Formula; Space group; Case; Method; Remark; Result; measured
monoclinic Cs2KHS2O8; C2/m; using the Cs2KHSe2O8 cell parameters; GW (G0W0 from HSE06); -; calculated Eg 8.47 eV; -
monoclinic Zr2N2O; C2/m; under biaxial strain of +1% in the (100) plane; HSE; -; calculated Eg 2.84 eV; -
cubic sodium lithium iron hydride (Na2LiFeH6); Fm-3m; -; GGA-PBEsol; -; B0 42 GPa; -
orthorhombic MnFe14Co intermetallic; Cmmm; -; GGA-PBEsol; -; magnetic moment 2.06 μB/atom; -
tetragonal Ba2LaSbO6; P4/mmm; -; MACE-MPA-0 (machine-learned potential); -; formation energy -2.55 eV atom⁻¹; -
cubic ZrCo5 intermetallic; F-43m; -; r²SCAN; -; magnetic moment 1.28 μB/atom; -
orthorhombic PtIrCu2Al2 intermetallic; Fmm2; -; HSE; -; near-Fermi-level density of states (DOS, window half-width ≈ 0.2 eV) 0.367 states/eV per atom; -
orthorhombic yttrium orthoferrite; Imma; -; MACE-MPA-0 (machine-learned potential); -; volume per atom 12.0 A^3/atom; YFeO3 (Pnma): volume = 11.19 Å³/atom (diffraction)
triclinic C14H16N2O6; P-1; -; r2SCAN+D3(BJ); -; "length of lattice vector a 4.081 angstrom; length of lattice vector b 8.744 angstrom; cell parameter along the c axis 9.433 angstrom; density 1.583 g/cc; avg. NN distance rNN 1.173 angstrom; distance from hydrogen to the closest atom in its first coordination shell 1.007 angstrom"; -
triclinic C6H16CoN10O8; P-1; under biaxial strain of +3.6% in the (001) plane, other dimensions fixed; HSE06+D3; -; highest spin magnetic moment among all atomic sites 2.763 Bohr magnetons; -
orthorhombic barium palladium platinum oxide (BaPdPt2O6); Cmmm; -; r²SCAN; -; "avg. NN distance rNN 2.083 angstrom; length of lattice vector a 7.466 angstrom; length of lattice vector b 10.68 angstrom; cell parameter along the c axis 3.251 angstrom; average distance from the Ba site to its 8 nearest neighbors 2.614 angstrom"; -
CdNi2Al; P4/mmm; -; r²SCAN; -; formation energy -0.33 eV atom⁻¹; -
Ru3PtNiAl5; P4mm; +4.5% shear strain between [001] and [100]; r²SCAN; -; "near-Fermi-level density of states (DOS, window half-width ≈ 0.2 eV) 0.376 states/eV per atom; strain energy 9.545 meV/atom; shear stress component 5.174 GPa"; -
orthorhombic Ta3W13 intermetallic; Amm2; at p = 10 GPa; r²SCAN; -; "length of lattice vector a 6.316 angstrom; length of lattice vector b 8.938 angstrom; cell parameter along the c axis 8.946 angstrom; density 19.29 g/cc; avg. NN distance rNN 2.723 angstrom; distance from tantalum to the closest atom in its first coordination shell 2.732 angstrom"; -
tetragonal vanadium gallium sulfide (V2GaS4); I41/amd; -; HSE; doubtful: the run may have ended in a false, metastable or unconverged electronic or spin state; calculated Eg 0.00 eV; -
orthorhombic CH3Cl3Sn; Pnma; -; HSE06+D3(BJ); -; electron effective mass 0.70 m0; -
hexagonal Hf2CSb; P63/mmc; -; HSE; -; frequency of the lowest Γ-point optical mode (negative values denote imaginary frequencies) 59.73 cm-1; -
hexagonal Cr6CoNi intermetallic; P-6m2; -; RPA@PBEsol; doubtful: it includes the strain energy of another functional's geometry; formation energy 0.27 eV atom⁻¹; -
monoclinic GaAl4BP6; Cm; +3% [010] uniaxial strain, lateral dimensions fixed; evGW0@r2SCAN; -; calculated Eg 1.99 eV; -
CsAu2As; Cmcm; -; r²SCAN; -; formation energy -0.45 eV atom⁻¹; -
monoclinic manganese rhodium chloride (MnRhCl6); C2; ferromagnetic alignment; rev-vdW-DF2; -; "length of lattice vector a 6.065 angstrom; length of lattice vector b 10.22 angstrom; cell parameter along the c axis 6.084 angstrom; density 3.471 g/cc; avg. NN distance rNN 2.322 angstrom"; -
tetragonal zirconium tantalum silicide (Zr5TaSi4); P4/m; under biaxial strain of +1.2% in the (001) plane; r²SCAN; -; volume per atom 18.4 A^3/atom; -
tetragonal FePdNi intermetallic; I4mm; -; r²SCAN; -; magnetic moment 1.37 μB/atom; -
monoclinic CsKTi2O12I2; C2; under biaxial strain of +1.6% in the (001) plane; GW (G0W0 from PBE); -; calculated direct gap Eg,dir 4.326 eV; -